Calculated properties

Task: estimate the PBEsol result for rutile iron(II) fluoride.
Answer: largest spin moment on one atom 3.774 μB
Experimentally, it has an ordered moment of 4 μB (for Fe, 23 K).

Q: What does SevenNet-0 (machine-learned potential) give for monoclinic Sn2Au3Ag3 (space group Pm)?
A: The bulk modulus is 72 GPa.

Task: estimate the PBEsol result for tetragonal GaScCdC2 (space group P-4m2) (on the lattice of MgScGaC2).
Answer: mean distance to the nearest neighbour 2.268 Å and mean distance from the Cd site to its 4 nearest neighbours 2.278 Å

Q: What does PET-OMAD-S (machine-learned potential) give for cubic InAgK2Cl6 (space group Fm-3m)?
A: The volume is 27.0 Å³ per atom.

Task: estimate the PBEsol result for Ti3GeO8 (space group P2).
Answer: volume 9.9 Å³ per atom

Q: What does PET-OMat-S (machine-learned potential) give for orthorhombic Zr3HfO8 (space group Pmm2) (+2% biaxial strain in the (010) plane) (remark: without LO-TO splitting)?
A: The top optical phonon is 690 cm⁻¹.

Q: What does PBEsol give for rock-salt tin selenide?
A: The energy of formation is -0.45 eV per atom.
Measurements on SnSe (Pnma) find a formation enthalpy of -91 kJ/mol.

Task: estimate the PBE+D4 result for orthorhombic AlB3N4 (space group Imm2) (remark: doubtful).
Answer: hole mass (harmonic mean over directions) 1.125 m_e

Task: estimate the WC result for orthorhombic PbV2Ge (space group Pmmm).
Answer: density of states within about 0.2 eV of the Fermi level 0.898 states/eV per atom and mean Fermi velocity 3.378 10⁵ m/s

Q: What does MACE-MPA-0 (machine-learned potential) give for ScAs (space group P63/mmc) (started as NiAs type)?
A: The volume is 21.5 Å³ per atom.
In the lab, ScAs (Fm-3m) shows a volume of 20.39 Å³/atom (diffraction).

Q: What does rSCAN give for MgCd2Se3 (space group P3m1) (P3m1 order with 33% unlike pairs) (remark: doubtful: it includes the strain energy of another functional's geometry)?
A: The energy of formation is -0.98 eV per atom.

Task: estimate the PW91 result for GeHf2O6 (space group C222) (+2% biaxial strain in the (100) plane, other dimensions held) (remark: doubtful).
Answer: hole mass (harmonic mean over directions) 2.886 m_e

Q: What does PBEsol give for Pb3S2Se (space group Immm) (+0.75% uniaxial strain along [100])?
A: The volume is 26.7 Å³ per atom.

Q: What does PET-OMat-S (machine-learned potential) give for tetragonal Co2Mn6CN (space group P4/mmm)?
A: The lowest optical phonon at the zone centre (negative if imaginary) is 85.75 cm⁻¹.

Task: estimate the PBEsol result for cubic NiCo (space group Fd-3m).
Answer: volume 10.3 Å³ per atom

Q: What does revPBE give for a 2D sheet of SnNiO2Cl2 (-0.75% uniaxial strain along a shortest lattice vector)?
A: The net moment is 0.33 μB per atom.

Q: What does GFN1-xTB (tight binding) give for tetragonal SnSi2Ge3 (space group I-4m2) (+2% biaxial strain in the (001) plane)?
A: The lowest optical phonon at the zone centre (negative if imaginary) is 49.37 cm⁻¹.

Task: estimate the PBE+D3(BJ) result for trigonal SnVS4 (space group P3m1) (-2.25% biaxial strain in the (0001) plane).
Answer: strain normal to the (0001) plane 1.365 %

Q: What does AM05 give for cubic GaIr3 (space group Pm-3m) (remark: without LO-TO splitting)?
A: The top optical phonon is 199 cm⁻¹.

Task: estimate the PBEsol result for monoclinic Ti2ZrHfGe4Si4 (space group C2) (-1.2% uniaxial strain along [100]).
Answer: longest distance from Hf to its first shell of neighbours 2.891 Å and mean transverse strain 0.242 %

Q: What does PET-OMat-S (machine-learned potential) give for orthorhombic CrVN2 (space group Pmm2)?
A: The lowest optical phonon at the zone centre (negative if imaginary) is 277.2 cm⁻¹.

Q: What does PBE give for monoclinic AlY3O6 (space group Cm) (at 4 GPa)?
A: The volume is 13.8 Å³ per atom.

Task: estimate the PBEsol result for rhombohedral MgGaInO4 (space group R3m).
Answer: energy of formation -2.11 eV per atom

Task: estimate the PBE result for tetragonal Al2GaInN4 (space group P-42m) (+2% uniaxial strain along [100], other dimensions held).
Answer: theoretical band gap 1.63 eV